First-principles data

[PBE] NiCo₃Si₈ (space group R3̄m, #166), uniaxial strain ∥ [11̄00]: -3%, transverse dimensions constant: average nearest-neighbour interatomic distance = 2.278 Å, shortest Co–neighbor distance in the first coordination shell = 2.265 Å, longest Co–X distance (X = first-shell neighbor) = 2.324 Å
[PBEsol] FeMn₂Sb (space group F4̄3m, #216) (remark: doubtful): net spin moment = 0.75 μ_B/atom
[PBE] Cu₂ZnSnSe₄ (CZTSe) (space group I4̄2m, #121) (remark: doubtful: it includes the strain energy of another functional's geometry): formation energy per atom = -0.39 eV per atom [experimental value: Cu2ZnSnSe4 (I-4): formation enthalpy = -391.91 kJ/mol (298 K, calorimetry from elements)]
[rev-vdW-DF2] TiO₂ (titania) (space group P3₂21, #154), +1.6% equibiaxial strain in (0001): volume = 20.2 A^3/atom [experimental value: unstrained TiO2 (P42/mnm): volume = 10.39 Å³/atom (diffraction)]
[rigid-ion Morse (force field)] SiO₂ (silicon dioxide) (space group P6₃22, #182) (remark: doubtful): volume = 17.0 A^3/atom [experimental value: SiO2 (P3221): volume = 12.56 Å³/atom (diffraction)]
[PBE] HfZr₂O₆ (space group P3̄m1, #164): direction-averaged hole mass mh (harmonic mean) = 0.718 mₑ
[PBE+D3(BJ)] MoSeTe (space group P6₃mc, #186), +0.5% equibiaxial strain in (0001): frequency of the lowest Γ-point optical mode (negative values denote imaginary frequencies) = 30.93 1/cm
[PET-MAD-S 1.6 (machine-learned potential)] Sr2NCl (space group R-3m): frequency of the lowest Γ-point optical mode (negative values denote imaginary frequencies) = 106.3 1/cm
[PBE+D3(BJ)] CuAsBr₄ (space group C2/m, #12): theoretical Eg^dir = 0.263 eV
[PET-OMAD-S (machine-learned potential)] NbC2 (space group P6/mmm), on the lattice of NbB2 (remark: without LO-TO splitting): highest optical phonon frequency at Γ = 486 1/cm
[PBEsol] In2GaSb3 (space group P3m1), -3% uniaxial strain along [0001]: average strain perpendicular to the loading direction = 0.784 %
[TPSS] NbVC₂ (space group R3̄m, #166): average DOS within approximately ±0.2 eV of the Fermi level = 0.443 states/eV per atom, average electron speed at the Fermi level = 4.778 10⁵ m/s
[MACE-MPA-0 (machine-learned potential)] La₂AsO₂ (space group I4/mmm, #139): bulk modulus B0 = 96 GPa
[MACE-MPA-0 (machine-learned potential)] ZnMgS₂ (space group Cm, #8), +2.4% equibiaxial strain in (001): strain energy per atom = 8.411 meV atom⁻¹, direction-averaged in-plane stress σip (positive for tension) = 2.511 GPa
[LDA] AgTmGe (space group P6̄2m, #189): average DOS within approximately ±0.2 eV of the Fermi level = 3.932 states/eV per atom, spin polarization near the Fermi level = -88.78 %, maximum local spin moment = 1.377 μ_B [experimental value: ordered moment = 6.3 μB (for Tm, give or take 0.1, at 2 K, by neutron diffraction, on a single crystal)]
[LDA] Al₂AgCuSc₄ (space group P4/mmm, #123): theoretical energy gap = 0.00 eV
[PET-OMat-S (machine-learned potential)] ZnCd₅S₃Se₃ (space group P3m1, #156): formation energy per atom = -0.63 eV per atom
[PBEsol] SrHfSb2S2 (space group P4mm): density ρ = 6.734 g cm⁻³, average nearest-neighbour interatomic distance = 2.730 Å, cell length a = 4.029 Å, c lattice constant = 8.717 Å, mean first-shell distance at the S site = 3.221 Å
[rev-vdW-DF2] TiZrHf₂Se₈ (space group P3̄m1, #164), +2.4% equibiaxial strain in (0001): strain energy per atom = 10.32 meV atom⁻¹, direction-averaged in-plane stress σip (positive for tension) = 2.873 GPa
[SevenNet-0+D3(BJ) (machine-learned potential)] Zn₂NCl (space group P3m1, #156), +3% equibiaxial strain in (0001): strain energy per atom = 17.46 meV atom⁻¹, direction-averaged in-plane stress σip (positive for tension) = 5.224 GPa
[r2SCAN+D3(BJ)] Sn₂S₂SeTe (space group P3m1, #156), under uniaxial strain of -1.5% in the [0001] direction: average DOS within approximately ±0.4 eV of the Fermi level = 0.216 states/eV per atom
[rev-vdW-DF2] MgGeO₂ (space group P4/nmm, #129): CBM effective mass = 0.44 mₑ
[TPSS] PbSnSTe (space group P4/mmm), at 1.5 GPa: theoretical energy gap = 0.00 eV
[PBE] Zr₂LaNaO₆ (space group P4/mmm, #123): CBM effective mass = 0.63 mₑ